ordered Si0.5Ge0.5 (P-3m1, No. 164), (0001) biaxial strain, ε = +4.5% by revPBE (remark: without LO-TO splitting) → ω_max(Γ) 402 cm⁻¹; vs experimental value: Si0.5Ge0.5 (diamond-type random alloy, Fd-3m): highest zone-centre phonon 490 cm⁻¹ (film, 300 K, Raman scattering)